Benchmark for olivine-type Mn2SiSe4

Curie-Weiss temperature
- calculated, r²SCAN: -276 K
- experiment: -336 K (by magnetic susceptibility, on a polycrystal)

Density
- calculated, r²SCAN: 4.69 g/cm³
- calculated, r2SCAN+rVV10: 4.78 g/cm³
- experiment: 4.66 g/cm³ (orthorhombic, X-ray density)